First-principles data

DFT (LDA) predicts that Zn at the In position in InGa$_{2}$AlO$_{6}$ [R3] (1/4 substitution) has a lattice constant a of 5.013 Å, a c-axis lattice parameter of 13.46 Å, a ⟨d$_{NN}$⟩ (dopant site, 6-fold coordination) of 2.104 Å and a relative change in mean atomic volume of -1.081 %.
DFT-PBEsol predicts that Tc at the Ru position (site 1 of 2) in β-RuP$_{4}$ (1/6 substitution) has a lattice constant a of 4.695 Å, a unit cell dimension b of 7.153 Å, a c-axis lattice parameter of 7.496 Å, a ⟨d$_{NN}$⟩ (dopant site, 6-fold coordination) of 2.350 Å and a relative change in mean atomic volume of 0.330 %.
DFT-r2SCAN predicts that In at the Cd position (site 3 of 6) in Cd$_{6}$Se$_{5}$Te [P3m1] (1/18 substitution) has a lattice constant a of 4.409 Å, a c-axis lattice parameter of 21.52 Å, a ⟨d$_{NN}$⟩ (dopant site, 4-fold coordination) of 2.732 Å and a relative change in mean atomic volume of 1.028 %.
DFT-PBE predicts that rhombohedral TiPbSb₂ [R3m, No. 160] has a lattice constant a of 4.633 Å and a c-axis lattice parameter of 23.66 Å.
r2SCAN+D3(BJ) predicts that Hg at the Ga position in hexagonal GaS (with 25% mercury) has a lattice constant a of 3.614 Å, a c-axis lattice parameter of 15.48 Å, a ⟨d$_{NN}$⟩ (dopant site, 4-fold coordination) of 2.550 Å and a relative change in mean atomic volume of 1.805 %.
DFT-r2SCAN gives Bi at the Sn position in SnSiO$_{4}$ [C222$_{1}$] (1/4 substitution) a lattice constant a of 7.409 Å, a unit cell dimension b of 7.021 Å, a c-axis lattice parameter of 7.669 Å, a ⟨d$_{NN}$⟩ (dopant site, 4-fold coordination) of 2.108 Å and a relative change in mean atomic volume of 3.159 %.
DFT-PBE gives wurtzite ZnS [P63mc] a lattice constant a of 3.851 Å, a c-axis lattice parameter of 6.315 Å, a crystallographic density D$_{x}$ of 3.990 g/cm3, an average nearest-neighbor distance ⟨d$_{NN}$⟩ of 2.360 Å and a minimum interatomic distance of 2.360 Å. In the lab, ZnS (P63mc) shows a = 3.822, c = 6.26 Å (wurtzite, 300 K) and a density of 4.09 g/cm³ (wurtzite 2H, X-ray density).
DFT-r2SCAN predicts that Ge4AlSi27 [P1] has a lattice constant a of 8.676 Å, a unit cell dimension b of 8.679 Å and a c-axis lattice parameter of 10.25 Å.
DFT-PBE predicts that TaNb$_{3}$O$_{8}$ [Cmmm] has a lattice constant a of 7.004 Å, a unit cell dimension b of 7.010 Å, a c-axis lattice parameter of 5.836 Å, a crystallographic density D$_{x}$ of 6.812 g/cm3, an average nearest-neighbor distance ⟨d$_{NN}$⟩ of 2.027 Å and a minimum interatomic distance of 2.017 Å.
DFT-PBE gives In$_{2}$Ga$_{2}$AsP$_{3}$ [R3m] a lattice constant a of 4.088 Å and a c-axis lattice parameter of 40.31 Å.
DFT-PBE predicts that a (100) slab of Ga$_{4}$AlP$_{5}$ (film thickness ~9 Å, {310}-oriented with respect to the parent cubic axes) has a lattice constant a of 5.505 Å, a unit cell dimension b of 8.704 Å, an average nearest-neighbor distance ⟨d$_{NN}$⟩ of 2.383 Å and a thickness excluding van der Waals radii of 8.985 Å.
DFT-PBEsol predicts that In$_{2}$AlGaO$_{6}$ [R3] has a lattice constant a of 5.209 Å, a c-axis lattice parameter of 13.59 Å, a crystallographic density D$_{x}$ of 6.588 g/cm3, an average nearest-neighbor distance ⟨d$_{NN}$⟩ of 1.958 Å and a mean separation ⟨d⟩ between indium and its 6 closest neighbors of 2.189 Å.
PBE+D3(BJ) predicts that VNbAs2Br2 [Cm] has a lattice constant a of 12.75 Å, a unit cell dimension b of 3.378 Å, a c-axis lattice parameter of 5.838 Å, a crystallographic density D$_{x}$ of 6.056 g/cm3, an average nearest-neighbor distance ⟨d$_{NN}$⟩ of 2.527 Å and a β (conventional cell) of 98.42 °.
DFT-PBE predicts that I at the Se position in MgZnSSe [Pmm2] (1/8 substitution) has a lattice constant a of 4.079 Å, a unit cell dimension b of 4.091 Å, a c-axis lattice parameter of 5.773 Å, a ⟨d$_{NN}$⟩ (dopant site, 4-fold coordination) of 2.905 Å and a relative change in mean atomic volume of 3.129 %.
DFT-PBEsol predicts that Pb substituting for Mg in MgAl4 [P-1] (1 in 7) has a lattice constant a of 2.904 Å, a unit cell dimension b of 5.057 Å, a c-axis lattice parameter of 6.530 Å, a ⟨d$_{NN}$⟩ (dopant site, 12-fold coordination) of 3.024 Å and a relative change in mean atomic volume of 1.639 %.
DFT-PBE gives Zr$_{3}$VN$_{4}$ [P4/mmm] a lattice constant a of 4.523 Å and a c-axis lattice parameter of 4.526 Å.
DFT-r2SCAN predicts that SiSn [Imm2] has a lattice constant a of 4.212 Å, a unit cell dimension b of 4.258 Å and a c-axis lattice parameter of 18.11 Å.
DFT-PBEsol predicts that Ga$_{4}$SnO$_{8}$ [C2/m] has a lattice constant a of 12.16 Å, a unit cell dimension b of 3.104 Å, a c-axis lattice parameter of 9.607 Å and a β (conventional cell) of 123.3 °.
DFT-PBE gives CdZnSSe [P3m1] a lattice constant a of 4.085 Å, a c-axis lattice parameter of 6.820 Å, a crystallographic density D$_{x}$ of 4.867 g/cm3, an average nearest-neighbor distance ⟨d$_{NN}$⟩ of 2.482 Å and a minimum interatomic distance of 2.453 Å.
PBE+D3(BJ) predicts that Bi substituting for S (next to 3 Nb) in NbSnS2Se2 [P3m1] (1 in 8) has a lattice constant a of 3.594 Å, a c-axis lattice parameter of 11.88 Å, a ⟨d$_{NN}$⟩ (dopant site, 3-fold coordination) of 2.972 Å and a relative change in mean atomic volume of 2.020 %.
DFT-PBEsol predicts that Al substituting for Zn (site 3 of 4) in MgZn7O8 [Amm2] (1 in 14) has a lattice constant a of 3.223 Å, a unit cell dimension b of 12.87 Å, a c-axis lattice parameter of 9.084 Å, a ⟨d$_{NN}$⟩ (dopant site, 4-fold coordination) of 1.803 Å and a relative change in mean atomic volume of -0.056 %.
DFT-PBEsol predicts that GaAlO3 [R3c] has a lattice constant a of 4.883 Å, a c-axis lattice parameter of 13.18 Å, a crystallographic density D$_{x}$ of 5.297 g/cm3, an average nearest-neighbor distance ⟨d$_{NN}$⟩ of 1.883 Å and a mean separation ⟨d⟩ between gallium and its 6 closest neighbors of 2.002 Å.
DFT-PBEsol predicts that YTaO4 [P21/c] has a lattice constant a of 5.828 Å, a unit cell dimension b of 4.949 Å, a c-axis lattice parameter of 5.757 Å, a crystallographic density D$_{x}$ of 7.122 g/cm3, an average nearest-neighbor distance ⟨d$_{NN}$⟩ of 2.010 Å and a β (conventional cell) of 110.3 °. When YTaO4 (phase not stated) is measured, the density is 7.5 g/cm³ (Nb-activated phosphor).
DFT-PBE gives Si at the Ga position in GaTe [P$\bar{3}$m1] (1/18 substitution) a lattice constant a of 4.093 Å, a c-axis lattice parameter of 7.172 Å, a ⟨d$_{NN}$⟩ (dopant site, 6-fold coordination) of 2.890 Å and a relative change in mean atomic volume of -0.421 %.
DFT-PBE predicts that Cu substituting for Co in B20 CoGe [P213] (6.25% Cu) has a lattice constant a of 4.649 Å, a ⟨d$_{NN}$⟩ (dopant site, 13-fold coordination) of 2.675 Å and a relative change in mean atomic volume of 0.887 %.
DFT-PBEsol gives tetragonal SrTiO$_{3}$ [I4/mcm] a lattice constant a of 5.496 Å, a c-axis lattice parameter of 7.816 Å, a crystallographic density D$_{x}$ of 5.162 g/cm3, an average nearest-neighbor distance ⟨d$_{NN}$⟩ of 2.088 Å and a mean separation ⟨d⟩ between strontium and its 12 closest neighbors of 2.755 Å. Experiment gives it a = 5.507, c = 7.796 Å (50 K). Experiment gives SrTiO3 (Pm-3m) a density of 5.13 g/cm³ (synthetic).
DFT-r2SCAN gives P at the Ge position in SiGe [P$\bar{6}$m2] (with 6.25% phosphorus) a lattice constant a of 3.897 Å, a c-axis lattice parameter of 6.445 Å, a ⟨d$_{NN}$⟩ (dopant site, 4-fold coordination) of 2.368 Å and a relative change in mean atomic volume of -0.681 %.
r2SCAN+D3(BJ) predicts that P at the Se position (site 1 of 2) in W$_{2}$SSe$_{2}$Te [P3m1] (1/8 substitution) has a lattice constant a of 3.325 Å, a c-axis lattice parameter of 12.98 Å, a ⟨d$_{NN}$⟩ (dopant site, 3-fold coordination) of 2.406 Å and a relative change in mean atomic volume of -1.099 %.
DFT-PBE gives Ge at the As position in Al$_{3}$PAs$_{2}$ [Imm2] (1/10 substitution) a lattice constant a of 3.992 Å, a unit cell dimension b of 11.99 Å, a c-axis lattice parameter of 5.680 Å, a ⟨d$_{NN}$⟩ (dopant site, 4-fold coordination) of 2.469 Å and a relative change in mean atomic volume of 0.380 %.
DFT-r2SCAN predicts that Hf at the Sr position in SrAg$_{2}$ [Imma] (1/8 substitution) has a lattice constant a of 4.832 Å, a unit cell dimension b of 7.646 Å, a c-axis lattice parameter of 8.059 Å, a ⟨d$_{NN}$⟩ (dopant site, 16-fold coordination) of 3.440 Å and a relative change in mean atomic volume of -2.966 %.
DFT-PBE gives WMo$_{2}$ [Fmmm] a lattice constant a of 3.168 Å, a unit cell dimension b of 4.482 Å, a c-axis lattice parameter of 13.43 Å, a crystallographic density D$_{x}$ of 13.09 g/cm3, an average nearest-neighbor distance ⟨d$_{NN}$⟩ of 2.738 Å and a minimum interatomic distance of 2.735 Å.
DFT-PBE predicts that Bi$_{13}$O$_{20}$ [I23] has a lattice constant a of 10.47 Å. In the lab, it shows a = 10.25 Å (diffraction).